DFT results

When stannite-type Cu2ZnSiTe4 is calculated with Boltzmann equation in r2SCAN, the relative coherence contribution to the lattice thermal conductivity at 300 K (BTE, r2SCAN) is 1.38 %, the κ_L,max/κ_L,min (r2SCAN, 300 K) is 1.26, the lowest directional κ_L at 300 K (r2SCAN) is 7.30 W/m-K, the mean relative phonon linewidth at 300 K (r2SCAN) is 1.0 % and the mean κ_lat at T = 300 K obtained by solving the phonon Boltzmann equation with r2SCAN force constants is 8.56 W/m-K.
When ZnSb2O6 [P42/mnm, no. 136] is calculated with Boltzmann equation in r2SCAN, the relative coherence contribution to the lattice thermal conductivity at 300 K (BTE, r2SCAN) is 1.89 %, the κ_L,max/κ_L,min (r2SCAN, 300 K) is 1.06, the lowest directional κ_L at 300 K (r2SCAN) is 18.87 W/m-K, the mean relative phonon linewidth at 300 K (r2SCAN) is 1.1 % and the mean κ_lat at T = 300 K obtained by solving the phonon Boltzmann equation with r2SCAN force constants is 19.24 W/m-K.
When Rb3AuSn4 [Pmmn, no. 59] is calculated with Boltzmann equation in r2SCAN+rVV10, the relative coherence contribution to the lattice thermal conductivity at 300 K (BTE, r2SCAN) is 12.74 %, the κ_ph anisotropy ratio (max/min, 300 K, r2SCAN-BTE) is 2.54, the lattice thermal conductivity along the least conductive direction at 300 K (BTE, r2SCAN) is 0.34 W/m-K, the mean relative phonon linewidth at 300 K (dispersion-corrected r2SCAN) is 4.9 % and the mean κ_lat at T = 300 K obtained by solving the phonon Boltzmann equation with r2SCAN force constants is 0.53 W/m-K.
When BaSi4O9 [P321, no. 150] is calculated with Boltzmann equation in r2SCAN, the relative coherence contribution to the lattice thermal conductivity at 300 K (BTE, r2SCAN) is 10.64 % and the mean relative phonon linewidth at 300 K (BTE, r2SCAN) is 0.80 %.
We ran Boltzmann equation in r2SCAN on InVO4 [Cmcm] and found that its relative coherence contribution to the lattice thermal conductivity at 300 K (BTE, r2SCAN) is 1.79 %, its κ_ph anisotropy ratio (max/min, 300 K, r2SCAN-BTE) is 1.61, its lattice thermal conductivity along the least conductive direction at 300 K (BTE, r2SCAN) is 9.27 W/m-K, its mean relative phonon linewidth at 300 K (BTE, r2SCAN) is 1.53 % and its average lattice thermal conductivity at 300 K (r2SCAN) is 11.9 W/m-K.
We ran Boltzmann equation in r2SCAN+D4 on AlGeSe3 [P-31m, no. 162] and found that its relative coherence contribution to the lattice thermal conductivity at 300 K (BTE, r2SCAN) is 3.00 %, its mean κ_lat at T = 300 K obtained by solving the phonon Boltzmann equation with r2SCAN force constants is 6.38 W/m-K, its mean relative phonon linewidth at 300 K (dispersion-corrected r2SCAN) is 2.1 %, its lattice thermal conductivity along the least conductive direction at 300 K (BTE, r2SCAN) is 1.28 W/m-K and its lattice thermal conductivity anisotropy κ_max/κ_min at 300 K (dispersion-corrected r2SCAN) is 7.
When La3InSe6 [Cmc21, no. 36] is calculated with Boltzmann equation in r2SCAN+rVV10, the relative coherence contribution to the lattice thermal conductivity at 300 K (BTE, r2SCAN) is 7.32 %, the κ_ph anisotropy ratio (max/min, 300 K, r2SCAN-BTE) is 1.27, the lattice thermal conductivity along the least conductive direction at 300 K (BTE, r2SCAN) is 1.85 W/m-K, the mean relative phonon linewidth at 300 K (BTE, r2SCAN) is 1.30 % and the direction-averaged lattice thermal conductivity κ_L at 300 K from dispersion-corrected r2SCAN is 2.14 W/m-K.
We ran Boltzmann equation in r2SCAN on WO3 [P21/c] and found that its relative coherence contribution to the lattice thermal conductivity at 300 K (BTE, r2SCAN) is 6.38 %, its κ_L,max/κ_L,min (r2SCAN, 300 K) is 1.82, its lowest directional κ_L at 300 K (r2SCAN) is 6.14 W/m-K, its mean relative phonon linewidth at 300 K (r2SCAN) is 1.7 % and its mean κ_lat at T = 300 K obtained by solving the phonon Boltzmann equation with r2SCAN force constants is 8.53 W/m-K.
We ran Boltzmann equation in r2SCAN+rVV10 on Cd2SeS [R3m] and found that its relative coherence contribution to the lattice thermal conductivity at 300 K (BTE, r2SCAN) is 1.00 %, its κ_ph anisotropy ratio (max/min, 300 K, r2SCAN-BTE) is 1.01, its lattice thermal conductivity along the least conductive direction at 300 K (BTE, r2SCAN) is 5.94 W/m-K, its mean relative phonon linewidth at 300 K (BTE, r2SCAN) is 1.90 % and its mean κ_lat at T = 300 K obtained by solving the phonon Boltzmann equation with r2SCAN force constants is 5.96 W/m-K.
We ran Boltzmann equation in r2SCAN on ordered inverse spinel Mg2TiO4 and found that its relative coherence contribution to the lattice thermal conductivity at 300 K (BTE, r2SCAN) is 6.23 %, its κ_L,max/κ_L,min (r2SCAN, 300 K) is 1.01, its lowest directional κ_L at 300 K (r2SCAN) is 12.63 W/m-K, its mean relative phonon linewidth at 300 K (r2SCAN) is 1.7 % and its mean κ_lat at T = 300 K obtained by solving the phonon Boltzmann equation with r2SCAN force constants is 12.66 W/m-K.
We ran Boltzmann equation in r2SCAN+rVV10 on Sn(SO4)2 [C2/c, no. 15] and found that its relative coherence contribution to the lattice thermal conductivity at 300 K (BTE, r2SCAN) is 14.65 %, its κ_ph anisotropy ratio (max/min, 300 K, r2SCAN-BTE) is 3.46, its lattice thermal conductivity along the least conductive direction at 300 K (BTE, r2SCAN) is 0.78 W/m-K, its mean relative phonon linewidth at 300 K (BTE, r2SCAN) is 3.56 % and its direction-averaged lattice thermal conductivity κ_L at 300 K from dispersion-corrected r2SCAN is 1.47 W/m-K.
When CaB2C2 [I4/mcm] is calculated with Boltzmann equation in r2SCAN+rVV10, the relative coherence contribution to the lattice thermal conductivity at 300 K (BTE, r2SCAN) is 1.00 %, the κ_ph anisotropy ratio (max/min, 300 K, r2SCAN-BTE) is 2.99, the lattice thermal conductivity along the least conductive direction at 300 K (BTE, r2SCAN) is 15.59 W/m-K, the mean relative phonon linewidth at 300 K (BTE, r2SCAN) is 0.50 % and the direction-averaged lattice thermal conductivity κ_L at 300 K from dispersion-corrected r2SCAN is 36.3 W/m-K.
When Al2Se2S [Imm2, no. 44] is calculated with Boltzmann equation in r2SCAN, the relative coherence contribution to the lattice thermal conductivity at 300 K (BTE, r2SCAN) is 0.52 %, the κ_L,max/κ_L,min (r2SCAN, 300 K) is 2.27, the lowest directional κ_L at 300 K (r2SCAN) is 8.88 W/m-K, the mean relative phonon linewidth at 300 K (r2SCAN) is 0.8 % and the mean κ_lat at T = 300 K obtained by solving the phonon Boltzmann equation with r2SCAN force constants is 13.10 W/m-K.
When zircon-type ZrSiO4 is calculated with Boltzmann equation in r2SCAN, the relative coherence contribution to the lattice thermal conductivity at 300 K (BTE, r2SCAN) is 2.00 %, the κ_ph anisotropy ratio (max/min, 300 K, r2SCAN-BTE) is 1.20, the lowest directional κ_L at 300 K (r2SCAN) is 20.2 W/m-K, the mean relative phonon linewidth at 300 K (BTE, r2SCAN) is 0.90 % and the mean κ_lat at T = 300 K obtained by solving the phonon Boltzmann equation with r2SCAN force constants is 21.52 W/m-K. In the lab, it shows a thermal conductivity of 6.1 W/(m K) (zircon, ceramic).
We ran Boltzmann equation in r2SCAN on H-LaBO3 [P21/m] and found that its relative coherence contribution to the lattice thermal conductivity at 300 K (BTE, r2SCAN) is 15.00 %, its κ_ph anisotropy ratio (max/min, 300 K, r2SCAN-BTE) is 1.84, its lattice thermal conductivity along the least conductive direction at 300 K (BTE, r2SCAN) is 1.74 W/m-K, its mean relative phonon linewidth at 300 K (BTE, r2SCAN) is 5.70 % and its average lattice thermal conductivity at 300 K (r2SCAN) is 2.49 W/m-K.
When 1:2 ordered perovskite Ba3MgTa2O9 is calculated with Boltzmann equation in r2SCAN, the relative coherence contribution to the lattice thermal conductivity at 300 K (BTE, r2SCAN) is 7.00 %, the κ_ph anisotropy ratio (max/min, 300 K, r2SCAN-BTE) is 1.15, the lattice thermal conductivity along the least conductive direction at 300 K (BTE, r2SCAN) is 5.55 W/m-K, the mean relative phonon linewidth at 300 K (BTE, r2SCAN) is 1.60 % and the average lattice thermal conductivity at 300 K (r2SCAN) is 6.12 W/m-K.
We ran Boltzmann equation in r2SCAN+rVV10 on CdBeSe2 [Pna21, no. 33] and found that its relative coherence contribution to the lattice thermal conductivity at 300 K (BTE, r2SCAN) is 1.80 %, its κ_ph anisotropy ratio (max/min, 300 K, r2SCAN-BTE) is 1.19, its lattice thermal conductivity along the least conductive direction at 300 K (BTE, r2SCAN) is 6.00 W/m-K, its mean relative phonon linewidth at 300 K (BTE, r2SCAN) is 0.90 % and its direction-averaged lattice thermal conductivity κ_L at 300 K from dispersion-corrected r2SCAN is 6.55 W/m-K.
When chalcopyrite LiAlTe2 is calculated with Boltzmann equation in r2SCAN, the relative coherence contribution to the lattice thermal conductivity at 300 K (BTE, r2SCAN) is 1.32 %, the κ_ph anisotropy ratio (max/min, 300 K, r2SCAN-BTE) is 1.34, the lattice thermal conductivity along the least conductive direction at 300 K (BTE, r2SCAN) is 6.39 W/m-K, the mean relative phonon linewidth at 300 K (BTE, r2SCAN) is 1.13 % and the average lattice thermal conductivity at 300 K (r2SCAN) is 7.1 W/m-K.
We ran Boltzmann equation in r2SCAN on LaSnSbO6 [P312, no. 149] and found that its relative coherence contribution to the lattice thermal conductivity at 300 K (BTE, r2SCAN) is 2.00 %, its κ_ph anisotropy ratio (max/min, 300 K, r2SCAN-BTE) is 1.47, its lattice thermal conductivity along the least conductive direction at 300 K (BTE, r2SCAN) is 6.41 W/m-K, its mean relative phonon linewidth at 300 K (BTE, r2SCAN) is 1.00 % and its average lattice thermal conductivity at 300 K (r2SCAN) is 8.41 W/m-K.
We ran Boltzmann equation in r2SCAN+rVV10 on antifluorite Mg2Ge [Fm-3m, no. 225] and found that its relative coherence contribution to the lattice thermal conductivity at 300 K (BTE, r2SCAN) is 2.04 %, its κ_ph anisotropy ratio (max/min, 300 K, r2SCAN-BTE) is 1.00, its lattice thermal conductivity along the least conductive direction at 300 K (BTE, r2SCAN) is 10.44 W/m-K, its mean relative phonon linewidth at 300 K (BTE, r2SCAN) is 1.12 % and its mean κ_lat at T = 300 K obtained by solving the phonon Boltzmann equation with r2SCAN force constants is 10.44 W/m-K. Measurements on Mg2Ge (Fm-3m) find a thermal conductivity of 6.28 W/(m K) (300 K, measured total).
When Tb2Te3 [Fddd] is calculated with Boltzmann equation in r2SCAN, the relative coherence contribution to the lattice thermal conductivity at 300 K (BTE, r2SCAN) is 6.94 %, the κ_ph anisotropy ratio (max/min, 300 K, r2SCAN-BTE) is 1.11, the lattice thermal conductivity along the least conductive direction at 300 K (BTE, r2SCAN) is 2.07 W/m-K, the mean relative phonon linewidth at 300 K (BTE, r2SCAN) is 1.19 % and the average lattice thermal conductivity at 300 K (r2SCAN) is 2.15 W/m-K.
When BaHfSi3O9 [P-6c2] is calculated with Boltzmann equation in r2SCAN, the relative coherence contribution to the lattice thermal conductivity at 300 K (BTE, r2SCAN) is 11.00 %, the κ_ph anisotropy ratio (max/min, 300 K, r2SCAN-BTE) is 1.57, the lattice thermal conductivity along the least conductive direction at 300 K (BTE, r2SCAN) is 2.36 W/m-K, the mean relative phonon linewidth at 300 K (r2SCAN) is 1.8 % and the mean κ_lat at T = 300 K obtained by solving the phonon Boltzmann equation with r2SCAN force constants is 2.81 W/m-K.
When SrTh2Te5 [I4/mcm, no. 140] is calculated with Boltzmann equation in r2SCAN+rVV10, the relative coherence contribution to the lattice thermal conductivity at 300 K (BTE, r2SCAN) is 25.73 %, the lattice thermal conductivity anisotropy κ_max/κ_min at 300 K (dispersion-corrected r2SCAN) is 2.59, the vdW-corrected r2SCAN phonon thermal conductivity κ_ph in the direction of poorest heat conduction at 300 K is 0.27 W/m-K, the mean relative phonon linewidth at 300 K (dispersion-corrected r2SCAN) is 7.0 % and the mean κ_lat at T = 300 K obtained by solving the phonon Boltzmann equation with r2SCAN force constants is 0.56 W/m-K.
When SiTeS [P21/c, no. 14] is calculated with Boltzmann equation in r2SCAN+D4, the relative coherence contribution to the lattice thermal conductivity at 300 K (BTE, r2SCAN) is 2.00 %, the mean κ_lat at T = 300 K obtained by solving the phonon Boltzmann equation with r2SCAN force constants is 3.26 W/m-K, the mean relative phonon linewidth at 300 K (dispersion-corrected r2SCAN) is 0.9 %, the lattice thermal conductivity along the least conductive direction at 300 K (BTE, r2SCAN) is 1.23 W/m-K and the lattice thermal conductivity anisotropy κ_max/κ_min at 300 K (dispersion-corrected r2SCAN) is 4.21.